Calculated properties

r2SCAN+D3(BJ) predicts that a sheet of ordered GaTe0.5Se0.5 in Cm (2 layers) has a cleaving energy of 0.28 J/m^2.
PBE gives N2TaV in P-6 an E_form of -1.07 eV/atom.
optB86b-vdW predicts that the (0001) facet of Al2S3 in R-3c (8.2 Å film) (remark: doubtful: it includes the strain energy of another functional's geometry) has a surface energy σ of 0.30 J/m^2.
LDA predicts that the (001) facet of O2Ti(B) in C2/m (19.0 Å film) has an electron affinity χ of 4.52 eV. Experiment gives TiO2 (phase not stated) an electron affinity of 4 eV.
LDA predicts that tetragonal Si2W in I4/mmm has a lattice constant a of 3.185 Å and a lattice parameter c of 7.772 Å. Experiment gives it a = 3.218, c = 7.896 Å (MoSi2 type).
PBEsol+D3 predicts that Sn substituting for Sb (site 2 of 2) in a sheet of Bi2Sb2SeSTe4 (1 in 4) has a calculated largest energy gap near the Fermi level of 0.538 eV and a calculated HOMO-LUMO gap of 0.000 eV.
WC gives the (11-20) facet of CdSeTeZn in R3m (4.4 Å film) a calculated smallest valence-to-conduction band gap at the same k-point of 2.332 eV.
revPBE predicts that the (100) facet of Ge2IrNi in Pmn21 (7.3 Å film) has a work function of 4.34 eV.
HSE06 gives HfS3Sn in Pnma a calculated bandgap energy of 1.48 eV.
PBE gives the (100) facet of ordered W0.2Mo0.8 in C2/m (12.9 Å film) a work function of 4.16 eV.
PBEsol gives the (11-20) surface of PbSi3C4 in P3m1 (6.5 Å film) an ionisation energy of 4.46 eV.
PBEsol predicts that the (001) facet of rock salt BiLu (9.2 Å film) has a surface energy σ of 0.61 J/m^2.
PBE+D3(BJ) gives S substituting for N (site 3 of 4) in Ga3AlN4 in P3m1 (1 in 16) (remark: doubtful: it includes the strain energy of another functional's geometry) a substitution energy of 2.65 eV.
PBEsol predicts that the neutral point defect In_P (site 2 of 4) in ordered In0.75Ga0.25P in R3m (32-atom cell) has a calculated HOMO-LUMO gap of 0.000 eV.
HSE06@PBE predicts that baddeleyite-type HfO2 has a calculated largest energy gap near the Fermi level of 5.858 eV and a calculated HOMO-LUMO gap of 5.858 eV. Measurements on it find a band gap of 5.9 eV.
LDA gives the (100) facet of MnP-type GePt in Pnma (8.7 Å film) a work function of 4.97 eV.